{"formula": "HfMo3N6Ti2", "sg": "P3m1", "xc": "MACE-MPA-0 (machine-learned potential)", "formation energy [eV/atom]": -0.9}
{"formula": "Al2AsGa2N2P", "sg": "Cm", "xc": "DFT-PBEsol", "formation energy [eV/atom]": -0.4}
{"formula": "Al6NbZr", "sg": "Amm2", "xc": "PET-MAD-S 1.6 (machine-learned potential)", "lowest optical phonon at the zone centre (negative if imaginary) [cm⁻¹]": 64.00}
{"formula": "GeSe4Sn", "sg": "P-42c", "xc": "MACE-MPA-0 (machine-learned potential)", "elastic constant C44 [GPa]": 13.65, "Poisson's ratio (Hill average)": 0.297, "longitudinal speed of sound in a polycrystal [km/s]": 2.552, "transverse speed of sound in a polycrystal [km/s]": 1.371, "elastic Debye temperature [K]": 145.7}
{"formula": "Mg3O4Zn", "sg": "Pmmm", "case": "-1% (100) biaxial strain", "xc": "rSCAN", "energy relative to the unstrained cell [meV/atom]": 2.502, "mean in-plane stress, positive in tension [GPa]": -4.084}
{"formula": "LiN3", "sg": "R-3m", "case": "shear strain of +2.25% between the [0001] and [1-100] directions", "xc": "evGW0@r²SCAN", "calculated band gap [eV]": 7.4}
{"formula": "Sn", "sg": "P6_3/mmc", "xc": "GFN1-xTB (tight binding)", "shear modulus (Hill average) [GPa]": 18.81, "Young's modulus (Hill average) [GPa]": 50.94, "elastic constant C11 [GPa]": 84.26, "elastic constant C12 [GPa]": 46.85, "elastic constant C13 [GPa]": 42.96, "elastic constant C33 [GPa]": 89.98, "experimental value": "Sn (I41/amd): Young's modulus = 50 GPa; Sn (tetragonal, I41/amd): shear modulus = 20.4 GPa (polycrystal)"}
{"formula": "Hf5C4O", "sg": "R-3m", "case": "-1% uniaxial strain along [11-20]", "xc": "DFT-HSE06", "calculated band gap [eV]": 0.0}